Task: estimate the PBEsol result for Al2O3: α-Al2O3 with 4 N added and 2 O removed, in charge state −2, structure 07de19.
Answer: energy relative to the starting structure -0.71 eV

Q: What does DFT-r2SCAN give for the (103) surface plane of TbRh2Si2 (space group I4/mmm)?
A: The surface energy per unit area is 1.7 J m⁻².

Task: estimate the DFT-r2SCAN result for W2As3 (space group C2/m).
Answer: E_f -0.1 eV per atom

Q: What does DFT-r2SCAN give for a He interstitial defect (He_i) in Y3Ta2Si3 (space group P63/mcm)?
A: The binding energy E_b of one inserted He atom is -1.39 eV, the excess volume of the cell with one added He atom over the pristine cell is 4.6 Å³ and the change in total magnetization of the cell upon insertion of one He atom is -0.66 μ_B.

Task: estimate the r2SCAN+rVV10 result for InCrO4Cl (space group P4/n).
Answer: E_f -1.7 eV per atom

Q: What does DFT-r2SCAN give for Na3RhCl6 (space group P-31c)?
A: The crystallographic density D_x is 2.66 g/cm^3, the energy above the convex hull of competing phases is 11 meV/atom and the atomization energy per atom is 3.25 eV per atom.

Q: What does band alignment in G0W0 (on r2SCAN's bands) give for the (11-22) surface plane of PbLaBiO6 (space group P312)?
A: The IP (G0W0) is 7.81 eV and the G0W0 electron affinity of the most stable surface is 4.48 eV.

Task: estimate the r2SCAN+rVV10 result for α-titanium nitride bromide (space group Pmmn).
Answer: net spin moment 0.0 μB/atom

Q: What does DFT-r2SCAN give for ReCoP (space group Pnma)?
A: The largest site-resolved magnetic moment is 0.82 μ_B, the magnetisation μ_0M is 0.32 T, the magnitude of the spin polarisation of the Fermi-level density of states is 9 % and the energy gain of the FM state over the most stable alternative spin configuration is 16 meV per magnetic atom.

Q: What does DFT-r2SCAN give for ilmenite TiSnO3?
A: The crystallographic density D_x is 4.43 g/cm^3, the energy above the convex hull of competing phases is 11 meV/atom and the atomization energy per atom is 5.84 eV per atom.

Q: What does DFT-r2SCAN give for YZrNi2 (space group Pmn21)?
A: The volume per atom is 18 Å³/atom.

Task: estimate the r2SCAN+rVV10 result for SrSnF4 (space group P4/nmm).
Answer: E_f -3.4 eV per atom

Task: estimate the r2SCAN+rVV10 result for SrAl2Se4 (space group Cccm).
Answer: E_f -1.5 eV per atom

Q: What does DFT-r2SCAN give for YBi2O4Br (space group P4/mmm)?
A: The E_f is -2.2 eV per atom.

In experiments on Rb2ZrF6 (P-3m1), the volume is 17.60 Å³/atom (diffraction).
Task: estimate the DFT-r2SCAN result for rubidium hexafluorozirconate (space group P-3m1).
Answer: volume per atom 17 Å³/atom

Q: What does DFT-r2SCAN give for Zr9Ni11 (space group I4/m)?
A: The calculated E_g is 0.0 eV.